Calculated properties

Q: What does r2SCAN+rVV10 give for Pb(N3)Cl [P21/m]?
A: The V/N is 16.8 Å³ per atom.

Q: What does r2SCAN+rVV10 give for ScRhP [Pnma]?
A: The enthalpy of formation is -1.41 eV atom⁻¹.

Task: estimate the HSE06 result for HgPtSeS [No. 8].
Answer: calculated bandgap energy 2.27 eV

Task: estimate the r2SCAN result for Cu3Cl4 [No. 121].
Answer: magnetization M 0.14 Bohr magnetons per atom

Q: What does r2SCAN give for MnRuAs [No. 62]?
A: The V/N is 15.0 Å³ per atom.
In experiments on MnRuAs (P-62m), the volume is 14.76 Å³/atom (diffraction).

Task: estimate the DD-RSH-CAM result for K2MgH4 [No. 139].
Answer: calculated energy by which the lowest direct gap exceeds the band gap with the DD-RSH-CAM functional 0.39 eV

Task: estimate the r2SCAN+rVV10 result for KNaAl2Te4 [No. 124].
Answer: min. optical phonon freq. 50 1/cm, max. Gamma-point phonon frequency (incl. LO/TO splitting) 364 1/cm and Na vibrational wavenumber (in phase with its own images) 94 1/cm

Task: estimate the a learned potential, at 300 K with vibrations, on a structure that the potential relaxed and DFT didn't result for NaYCu2O4 [No. 123].
Answer: finite-temperature volume V at 300 K (MLIP, vibrations included) 11.64 Å³ per atom

Task: estimate the r2SCAN+rVV10 with independent particles and r2SCAN+rVV10's gap, where absorption reaches 1 per μm result for cadmium tin phosphide chalcopyrite.
Answer: optical absorption edge taken at α = 1 μm⁻¹ 0.97 eV

Q: What does r2SCAN+rVV10 give for K2AgAuI4 [Fmm2]?
A: The V/N is 37.9 Å³ per atom.

Q: What does the Bethe-Salpeter equation (on r2SCAN's bands) give for CsCuSe [No. 63]?
A: The Eb^BSE (lowest singlet exciton) is 0.601 eV, the energy separation from S1 to the first bright excitonic state is 0.000 meV, the energy difference ΔE between the first non-dark singlet state and the lowest singlet state is 0.000 meV, the total oscillator strength f_tot of the first bright exciton is 2.27 per nm³, the oscillator strength of the first bright exciton along its strongest polarization direction is 6.8 per nm³ and the energy of the lowest singlet exciton relative to the lowest triplet is 85.3 meV.

Task: estimate the PBEsol result for NaAsS2 [No. 15].
Answer: V/N 21.8 Å³ per atom
As measured, NaAsS2 (P21/c) has a volume of 23.00 Å³/atom (diffraction).